HfCuAl (space group P4/nmm) | PBEsol | enthalpy of formation -0.26 eV atom⁻¹
VPt (space group P4/mmm), +4.5% biaxial strain in the (100) plane | OFR2 | atomic volume 14.9 Å3/atom; vs lab value: unstrained VPt (P4/mmm): volume 14.08 Å³/atom (diffraction)
GaHf2N (space group P63/mmc, hexagonal) | PET-OMat-S (machine-learned potential) | Hill shear modulus 94.31 GPa | Hill-averaged Young's modulus 235.0 GPa | elastic stiffness coefficient c11 271.4 GPa | elastic stiffness coefficient c12 84.58 GPa | elastic stiffness coefficient c13 107.1 GPa | elastic stiffness coefficient c33 246.1 GPa
MgRhCuGa (space group F-43m) | optB88-vdW (remark: without LO-TO splitting) | maximum zone-center phonon frequency (no LO-TO splitting) 305 cm^-1
ordered In0.5Ga0.5Te (space group P4/mmm, tetragonal), P = 6 GPa | r2SCAN | electrical resistivity at 300 K 17.6 μΩ cm
CsCdBi (space group P4/nmm) | WC | calculated band gap 0.00 eV
Pb3Ba4O10 (space group I4/mmm, tetragonal) | PBEsol | enthalpy of formation -1.88 eV atom⁻¹
PbCu2MgTe4 (space group I-42m, tetragonal) | PBEsol | DOS within ~0.2 eV of EF 0.245 states/eV per atom
AlLaO3 (space group P63/mmc, hexagonal) | r2SCAN+D3(BJ) | lowest optical phonon frequency at Γ (imaginary shown as negative) -51.94 cm^-1 | ⟨ε∞⟩ 3.766 | n_avg (long-wavelength limit, mean over directions) 1.941 | optical anisotropy Δn (ne − no) -0.049; vs lab value: AlLaO3 (R-3c): refractive index 2 (single crystal, at 611 nm); AlLaO3 (phase not stated): electronic permittivity 4
Al3BSb3As (space group Amm2, orthorhombic) | SevenNet-0 (machine-learned potential) | Hill shear modulus 22.22 GPa | Hill-averaged Young's modulus 59.79 GPa | highest Γ-point phonon frequency of the simulation cell 518.2 cm^-1 | energy of mixing ΔE_mix (reference states: Al3BSb4 and Al3BAs4, both in space group Amm2) -45.24 meV/atom | ν_VRH 0.345 | Vickers hardness predicted by an empirical model 3.355 GPa
AlBN2 (space group Pmc21, orthorhombic), -3.6% biaxial strain parallel to (100) | r2SCAN | atomic volume 7.6 Å3/atom
ordered Cd0.6Zn0.4Te (space group R3m, rhombohedral), +3% [11-20] uniaxial strain | Stillinger-Weber (force field) | strain energy per atom 5.185 meV/atom | σ_uniaxial (tensile > 0) 1.747 GPa